Computed values

When carbon dioxide (#225) is calculated with DFT-r2SCAN, the mean atomic volume is 7.4 Å³ per atom. Experimentally, CO2 (Pa-3) has a volume of 14.82 Å³/atom (150 K, diffraction).
We ran rev-vdW-DF2 on Hf2Zr2S7Se (P3m1) (+1% uniaxial strain along [0001]) and found that its mean atomic volume is 22.7 Å³ per atom.
When Ag$_{5}$LaSe$_{4}$ (#12) is calculated with PET-OMAD-S (machine-learned potential), the mean atomic volume is 23.2 Å³ per atom.
We ran MACE-MPA-0 (machine-learned potential) on PtTe (#84) and found that its mean atomic volume is 24.9 Å³ per atom. In experiments on PtTe (P63/mmc), the volume is 19.93 Å³/atom (diffraction).